DFT results

Q: What does MACE-MPA-0+D3(BJ) (machine-learned potential) give for Y₂Ga₂AlN₅ (R3̄m, No. 166)?
A: The cell volume per atom is 11 Å^3/atom.

Q: What does r2SCAN give for CaPbHf₂O₆ (Amm2, No. 38)?
A: The cell volume per atom is 14 Å^3/atom.

Q: What does AM05 give for Hf₉Zr (P6̄m2, No. 187)?
A: The cell volume per atom is 22 Å^3/atom.

In the lab, PbZrO3 (Pbam) shows a volume of 14.25 Å³/atom (300 K, diffraction).
Q: What does revPBE give for cubic perovskite lead zirconate?
A: The cell volume per atom is 15 Å^3/atom.

Q: What does PBE give for NbV (Cmmm, No. 65) (-1.2% equibiaxial strain in (010))?
A: The cell volume per atom is 16 Å^3/atom.

When Ni (Fm-3m) is measured, the volume is 10.94 Å³/atom (293 K, diffraction).
Q: What does PBEsol give for bcc nickel?
A: The cell volume per atom is 10 Å^3/atom.

Q: What does MACE-MPA-0 (machine-learned potential) give for IrCo2 (P-3m1) (at 20 GPa) (remark: not the ground state)?
A: The cell volume per atom is 12 Å^3/atom.

Q: What does PBE give for Sc₂AlInN₄ (Imma, No. 74) (pressurized to 9 GPa)?
A: The cell volume per atom is 11 Å^3/atom.

Q: What does PBEsol give for K₂CuLaCl₆ (Fm3̄m, No. 225)?
A: The cell volume per atom is 28 Å^3/atom.

Task: estimate the PBE result for GaAlPSb (R3m).
Answer: cell volume per atom 25 Å^3/atom

Task: estimate the PBE result for CoNiSi₂ (Pmn2₁, No. 31) (-1% equibiaxial strain in (100)).
Answer: cell volume per atom 12 Å^3/atom

Q: What does PBE give for InGaPAs (Pmm2, No. 25) (+1.5% equibiaxial strain in (001))?
A: The cell volume per atom is 25 Å^3/atom.

Task: estimate the PBEsol result for FePdB₂ (Imma, No. 74).
Answer: cell volume per atom 9 Å^3/atom

Task: estimate the GFN1-xTB (tight binding) result for GaAl₂PAs₂ (P3m1, No. 156) (+1.5% equibiaxial strain in (0001)).
Answer: cell volume per atom 22 Å^3/atom

Task: estimate the rigid-ion Morse (force field) result for MgZn₄O₅ (I4̄m2, No. 119) (+1% equibiaxial strain in (110)).
Answer: cell volume per atom 12 Å^3/atom

Task: estimate the PBE result for CdZn3S4 (P3m1) (-0.75% biaxial strain in the (10-10) plane).
Answer: cell volume per atom 21 Å^3/atom

Task: estimate the r2SCAN result for GaB₄N₅ (R3m, No. 160).
Answer: cell volume per atom 7 Å^3/atom

Task: estimate the PET-OMat-S (machine-learned potential) result for MgP₂W₂O₁₀ (P1, No. 1).
Answer: cell volume per atom 13 Å^3/atom

Task: estimate the PBE+D3(BJ) result for Zr₂Pd₃AlCl₂ (I4̄m2, No. 119) (pressurized to 1 GPa).
Answer: cell volume per atom 20 Å^3/atom

Task: estimate the PBE result for MgZn₅O₆ (R3, No. 146) (pressurized to 4 GPa).
Answer: cell volume per atom 12 Å^3/atom

Task: estimate the rigid-ion Morse (force field) result for GeSi₂O₆ (C222, No. 21) (-0.5% uniaxial strain parallel to [001]).
Answer: cell volume per atom 15 Å^3/atom

Task: estimate the PBEsol result for LaAuAl₃ (I4mm, No. 107) (pressurized to 3 GPa).
Answer: cell volume per atom 20 Å^3/atom

Task: estimate the PET-OMat-S (machine-learned potential) result for K₄Cd₂CS₂ (P4/mmm, No. 123) (pressurized to 1 GPa).
Answer: cell volume per atom 27 Å^3/atom

When VO (Fm-3m) is measured, the volume is 8.74 Å³/atom (diffraction).
Task: estimate the PBEsol result for rock salt vanadium monoxide (Fm3̄m, No. 225).
Answer: cell volume per atom 9 Å^3/atom

Experiment gives unstrained Cs2SnI6 (Fm-3m) a volume of 43.67 Å³/atom (293 K, diffraction).
Q: What does PBEsol give for cesium tin(IV) iodide (Cs₂SnI₆) (Fm3̄m, No. 225) (+1.5% equibiaxial strain in (001))?
A: The cell volume per atom is 43 Å^3/atom.

Task: estimate the PBEsol result for Cd6As3Bi (R-3m).
Answer: cell volume per atom 26 Å^3/atom

When GaN (P63mc) is measured, the volume is 11.52 Å³/atom (diffraction).
Q: What does PBEsol give for β-gallium nitride?
A: The cell volume per atom is 11 Å^3/atom.

Task: estimate the PET-OMat-S (machine-learned potential) result for SrBiFeMnO₆ (R3, No. 146).
Answer: cell volume per atom 12 Å^3/atom

Q: What does PBE+D3(BJ) give for In₃GaSe₂S₂ (R3m, No. 160) (+1% equibiaxial strain in (0001))?
A: The cell volume per atom is 27 Å^3/atom.

Task: estimate the PET-OMat-S (machine-learned potential) result for In₂AlP₂As (P3m1, No. 156).
Answer: cell volume per atom 25 Å^3/atom

Q: What does PBE give for ZrTi₂MoSi₈ (C222, No. 21)?
A: The cell volume per atom is 15 Å^3/atom.

Task: estimate the r2SCAN result for W₂MoGeSi₅ (Cm, No. 8).
Answer: cell volume per atom 14 Å^3/atom